DFT results

Mn6SnGe (P4/mmm) (+0.5% uniaxial strain along [100]) was studied in DFT-PBE (remark: not the ground state), where its lattice constant c equals 3.567 Å, its density equals 8.146 g/cm³, its mean distance to the nearest neighbour equals 2.595 Å, its shortest distance from Sn to its first shell of neighbours equals 2.694 Å, its longest distance from Sn to its first shell of neighbours equals 2.734 Å and its mean transverse strain equals -0.164 %.
tetragonal In₃P₂As (I-4m2) (+0.8% biaxial strain in the (100) plane) was studied in DFT (r2SCAN), where its lattice constant c equals 18.04 Å, its density equals 4.947 g/cm³, its mean distance to the nearest neighbour equals 2.584 Å, its shortest distance from As to its first shell of neighbours equals 2.630 Å, its longest distance from As to its first shell of neighbours equals 2.637 Å and its strain normal to the (100) plane equals -0.530 %.
tetragonal Ga₃As₂Sb (I-4m2) was studied in DFT-PBEsol (remark: doubtful), where its lattice constant c equals 17.44 Å.
Within DFT-PBEsol, tetragonal Na₃AsSe₄ (P-42₁c) (+2.25% biaxial strain in the (001) plane) (remark: doubtful: the cell may not be fully relaxed) is found to have a lattice constant c of 7.189 Å, a density of 3.837 g/cm³, a shortest distance from Na to its first shell of neighbours of 2.965 Å, a longest distance from Na to its first shell of neighbours of 3.730 Å and a strain normal to the (001) plane of -1.696 %.
Ba4CaO5 (I4/mmm) (+0.8% biaxial strain in the (100) plane) was studied in DFT-PBE, where its lattice constant c equals 27.73 Å, its density equals 5.279 g/cm³, its mean distance to the nearest neighbour equals 2.576 Å, its shortest distance from Ba to its first shell of neighbours equals 2.562 Å, its longest distance from Ba to its first shell of neighbours equals 3.133 Å and its strain normal to the (100) plane equals -0.521 %.
rhombohedral Li₂PtPdZn₄ (R-3m) (-1% uniaxial strain along [11-20]) was studied in DFT (LDA), where its lattice constant c equals 20.58 Å, its density equals 9.142 g/cm³, its mean distance to the nearest neighbour equals 2.564 Å, its shortest distance from Pd to its first shell of neighbours equals 2.567 Å, its longest distance from Pd to its first shell of neighbours equals 2.572 Å and its mean transverse strain equals 0.454 %.
Within DFT (r2SCAN), trigonal HfTiVN₃ (P3m1) (+0.8% biaxial strain in the (10-10) plane) is found to have a lattice constant c of 7.394 Å, a density of 8.785 g/cm³, a mean distance to the nearest neighbour of 2.134 Å, a shortest distance from V to its first shell of neighbours of 2.101 Å, a longest distance from V to its first shell of neighbours of 2.153 Å and a strain normal to the (10-10) plane of -0.557 %.
Mg2Pt (P6222) (-2% biaxial strain in the (10-10) plane) was studied in DFT (r2SCAN), where its lattice constant c equals 12.90 Å, its density equals 7.404 g/cm³, its mean distance to the nearest neighbour equals 2.686 Å, its shortest distance from Mg to its first shell of neighbours equals 2.646 Å, its longest distance from Mg to its first shell of neighbours equals 3.574 Å and its strain normal to the (10-10) plane equals 1.512 %.
Experimentally, unstrained PrCuO2 (R-3m) has a = 3.75, c = 17.09 Å (diffraction). delafossite PrCuO₂ (+2% uniaxial strain along [1-100]) was studied in DFT-PBE, where its lattice constant c equals 17.05 Å, its density equals 5.610 g/cm³, its mean distance to the nearest neighbour equals 1.964 Å, its shortest distance from O to its first shell of neighbours equals 1.822 Å, its longest distance from O to its first shell of neighbours equals 1.822 Å and its mean transverse strain equals -0.571 %.
Within r2SCAN+D3(BJ), hexagonal HfS₂ (P6₃mc) (remark: doubtful) is found to have a lattice constant c of 11.85 Å.
tetragonal HfTi₃N₄ (P4/mmm) (+3% biaxial strain in the (100) plane) was studied in DFT-PBE, where its lattice constant c equals 8.917 Å, its density equals 7.353 g/cm³, its mean distance to the nearest neighbour equals 2.144 Å, its shortest distance from Ti to its first shell of neighbours equals 2.068 Å, its longest distance from Ti to its first shell of neighbours equals 2.391 Å and its strain normal to the (100) plane equals -1.693 %.
rhombohedral WNb₂Mo₃Co₇ (R3m) (+1.5% biaxial strain in the (11-20) plane) was studied in DFT-PBEsol, where its lattice constant c equals 25.73 Å, its density equals 10.65 g/cm³, its mean distance to the nearest neighbour equals 2.479 Å, its shortest distance from Co to its first shell of neighbours equals 2.329 Å, its longest distance from Co to its first shell of neighbours equals 2.874 Å and its strain normal to the (11-20) plane equals -1.052 %.
Measurements on unstrained PbTiO3 (P4mm) find a density of 7.94 g/cm³. Measurements on unstrained PbTiO3 (tetragonal perovskite, P4mm) find a = 3.904, c = 4.152 Å (300 K). Within DFT (LDA), tetragonal PbTiO₃ (P4mm) (+2.4% biaxial strain in the (100) plane) is found to have a lattice constant c of 4.126 Å, a density of 8.106 g/cm³, a mean distance to the nearest neighbour of 1.993 Å, a shortest distance from Pb to its first shell of neighbours of 2.482 Å, a longest distance from Pb to its first shell of neighbours of 2.782 Å and a strain normal to the (100) plane of -1.635 %.
Within DFT-PBE, rhombohedral KAuBrI (R3m) (at 1.5 GPa) (remark: doubtful) is found to have a lattice constant c of 20.14 Å.
In experiments on unstrained Sr2Fe2OS2F2 (I4/mmm), a = 4.04, c = 17.998 Å (293 K, diffraction). tetragonal Sr₂Fe₂OS₂F₂ (I4/mmm) (+1% uniaxial strain along [100]) was studied in DFT-PBE, where its lattice constant c equals 18.21 Å, its density equals 4.521 g/cm³, its mean distance to the nearest neighbour equals 2.357 Å, its shortest distance from F to its first shell of neighbours equals 2.485 Å, its longest distance from F to its first shell of neighbours equals 2.500 Å and its mean transverse strain equals -0.347 %.
Within DFT-PBEsol, rhombohedral In₂GaAlO₆ (R3) (+1% biaxial strain in the (11-20) plane) is found to have a lattice constant c of 14.19 Å, a density of 6.378 g/cm³, a mean distance to the nearest neighbour of 1.967 Å, a shortest distance from O to its first shell of neighbours of 1.898 Å, a longest distance from O to its first shell of neighbours of 2.315 Å and a strain normal to the (11-20) plane of -0.844 %.
Within DFT-PBEsol, tetragonal Cs₂PbSnCl₆ (P4/m) (-2% uniaxial strain along [110]) is found to have a lattice constant c of 5.651 Å, a density of 4.027 g/cm³, a mean distance to the nearest neighbour of 2.920 Å, a shortest distance from Cl to its first shell of neighbours of 2.736 Å, a longest distance from Cl to its first shell of neighbours of 2.840 Å and a mean transverse strain of 0.370 %.
rhombohedral Sn₂SSe (R-3m) (-1% biaxial strain in the (11-20) plane) was studied in DFT-PBEsol, where its lattice constant c equals 20.04 Å, its density equals 5.856 g/cm³, its mean distance to the nearest neighbour equals 2.873 Å, its shortest distance from S to its first shell of neighbours equals 2.851 Å, its longest distance from S to its first shell of neighbours equals 2.882 Å and its strain normal to the (11-20) plane equals 0.860 %.
tetragonal LaSc₂S₄I (P4/mmm) (-1% uniaxial strain along [100]) was studied in DFT-PBEsol, where its lattice constant c equals 10.46 Å, its density equals 3.381 g/cm³, its mean distance to the nearest neighbour equals 2.579 Å, its shortest distance from Sc to its first shell of neighbours equals 2.475 Å, its longest distance from Sc to its first shell of neighbours equals 2.796 Å and its mean transverse strain equals 0.389 %.
Experiment gives unstrained K0.5Rb0.5Cl (alloy, rock salt, Fm-3m) a density of 2.434 g/cm³ (300 K, X-ray density). Within DFT-PBE, tetragonal RbKCl₂ (P4/mmm) (+1% uniaxial strain along [100]) is found to have a lattice constant c of 6.549 Å, a density of 2.296 g/cm³, a mean distance to the nearest neighbour of 3.274 Å, a shortest distance from K to its first shell of neighbours of 3.274 Å, a longest distance from K to its first shell of neighbours of 3.286 Å and a mean transverse strain of -0.303 %.
Pt6GeSi2 (P31m) (+1.5% biaxial strain in the (0001) plane) was studied in DFT-PBEsol (remark: doubtful: the cell's symmetry or starting geometry may have kept it from a lower structure), where its lattice constant c equals 3.415 Å, its density equals 16.27 g/cm³, its mean distance to the nearest neighbour equals 2.437 Å, its shortest distance from Si to its first shell of neighbours equals 2.370 Å, its longest distance from Si to its first shell of neighbours equals 2.370 Å and its strain normal to the (0001) plane equals -2.212 %.
In experiments on unstrained LiBeAs (ZrSiS type, P4/nmm), a = 3.749, c = 6.219 Å (single crystal, X-ray diffraction) and the density is 3.41 g/cm³ (single crystal). Within DFT (LDA), LiBeAs (P4/nmm) (+1% uniaxial strain along [100]) is found to have a lattice constant c of 6.056 Å, a density of 3.640 g/cm³, a mean distance to the nearest neighbour of 2.394 Å, a shortest distance from As to its first shell of neighbours of 2.295 Å, a longest distance from As to its first shell of neighbours of 2.310 Å and a mean transverse strain of -0.112 %.
Within DFT (LDA), rhombohedral Li₂ClI (R-3m) (remark: doubtful) is found to have a lattice constant c of 18.65 Å.
tetragonal Zr₄NbN₅ (I4/mmm) was studied in DFT-PBEsol (remark: doubtful), where its lattice constant c equals 22.61 Å.
trigonal RuZrMo₄N₆ (P3m1) (+1% uniaxial strain along [1-100]) was studied in DFT-PBE, where its lattice constant c equals 17.01 Å, its density equals 8.751 g/cm³, its mean distance to the nearest neighbour equals 2.156 Å, its shortest distance from Ru to its first shell of neighbours equals 2.076 Å, its longest distance from Ru to its first shell of neighbours equals 2.260 Å and its mean transverse strain equals -0.279 %.
rhombohedral CdZn₂In₂O₆ (R3m) (-1.6% biaxial strain in the (11-20) plane) was studied in DFT-PBEsol, where its lattice constant c equals 42.39 Å, its density equals 6.457 g/cm³, its mean distance to the nearest neighbour equals 2.029 Å, its shortest distance from In to its first shell of neighbours equals 1.997 Å, its longest distance from In to its first shell of neighbours equals 2.252 Å and its strain normal to the (11-20) plane equals 1.897 %.
In the lab, unstrained Ta0.5Hf0.5C (alloy, rock salt, Fm-3m) shows a density of 13.6 g/cm³ (X-ray diffraction). rhombohedral HfTaC₂ (R-3m) (+2.4% uniaxial strain along [1-100]) was studied in DFT-PBE, where its lattice constant c equals 15.73 Å, its density equals 13.29 g/cm³, its mean distance to the nearest neighbour equals 2.265 Å, its shortest distance from Hf to its first shell of neighbours equals 2.308 Å, its longest distance from Hf to its first shell of neighbours equals 2.333 Å and its mean transverse strain equals -0.500 %.
Within DFT-PBE, tetragonal SrPdZnGe₂ (I-4m2) (+3% uniaxial strain along [100]) is found to have a lattice constant c of 10.61 Å, a density of 6.485 g/cm³, a mean distance to the nearest neighbour of 2.730 Å, a shortest distance from Zn to its first shell of neighbours of 2.565 Å, a longest distance from Zn to its first shell of neighbours of 2.622 Å and a mean transverse strain of -0.664 %.
Within DFT-PBEsol, trigonal TaMo₂N₃ (P-3m1) (+0.75% biaxial strain in the (10-10) plane) is found to have a lattice constant c of 17.23 Å, a density of 11.31 g/cm³, a mean distance to the nearest neighbour of 2.179 Å, a shortest distance from Ta to its first shell of neighbours of 2.197 Å, a longest distance from Ta to its first shell of neighbours of 2.204 Å and a strain normal to the (10-10) plane of -0.607 %.
When Cd (hcp, P63/mmc) at ambient pressure is measured, a = 2.979, c = 5.616 Å (293 K). hcp Cd (P6₃/mmc) (at 3 GPa) was studied in DFT-PBEsol (remark: doubtful), where its lattice constant c equals 5.491 Å.
Within DFT-PBE, trigonal WMoN₂ (P3m1) (-1.5% biaxial strain in the (10-10) plane) is found to have a lattice constant c of 6.257 Å, a density of 10.88 g/cm³, a mean distance to the nearest neighbour of 1.974 Å, a shortest distance from W to its first shell of neighbours of 1.969 Å, a longest distance from W to its first shell of neighbours of 2.075 Å and a strain normal to the (10-10) plane of 2.193 %.
hexagonal WSiC₂ (P6₃mc) (-3.6% biaxial strain in the (10-10) plane) was studied in DFT-PBE, where its lattice constant c equals 10.88 Å, its density equals 8.677 g/cm³, its mean distance to the nearest neighbour equals 1.903 Å, its shortest distance from Si to its first shell of neighbours equals 1.857 Å, its longest distance from Si to its first shell of neighbours equals 1.901 Å and its strain normal to the (10-10) plane equals 3.064 %.